* LiCo6O7 (P1): r2SCAN+U net magnetic moment 0.1 μB/atom
* BaAl2SiS6 (Cc, no. 9): r2SCAN+rVV10 density 3.04 g/cm³, energy above competing phases 20 meV/atom, cohesive energy 4.73 eV/atom
* gamma-Nb4N3 (I4/mmm, no. 139): r²SCAN net magnetic moment 0.0 μB/atom
* Cs2YbZnF6 (Fm-3m, no. 225): r2SCAN+rVV10 volume 17 Å³/atom
* Ru2ZrSn (Fm-3m): r²SCAN density 10.28 g/cm³, energy above competing phases -194 meV/atom, cohesive energy 6.04 eV/atom
* Cs3Al2F9 (R3m, no. 160): r²SCAN volume 18 Å³/atom; vs expt.: Cs3Al2F9 (P63/mmc): volume 17.80 Å³/atom (295 K, diffraction)
* V3Mo2F12 (P-31m, no. 162): r2SCAN+U (remark: the magnetic order is undecided) net magnetic moment 0.2 μB/atom
* RbNa(N3)2 (I4/mcm, no. 140): r²SCAN net magnetic moment 0.0 μB/atom
* rhombohedral cesium germanium triiodide: GGA-PBE volume 46 Å³/atom; vs expt.: volume 42.79 Å³/atom (293 K, diffraction)
* MnVOF4 (Cc, no. 9): GGA-PBE density 3.57 g/cm³, cohesive energy 4.97 eV/atom
* Cr4BeGaSi2 (I4/mcm, no. 140): r²SCAN volume 13 Å³/atom
* elpasolite CLYC (Fm-3m, no. 225): HSE calculated least direct gap 6.36 eV; vs expt.: band gap 7.5 eV (estimate from optical spectroscopy)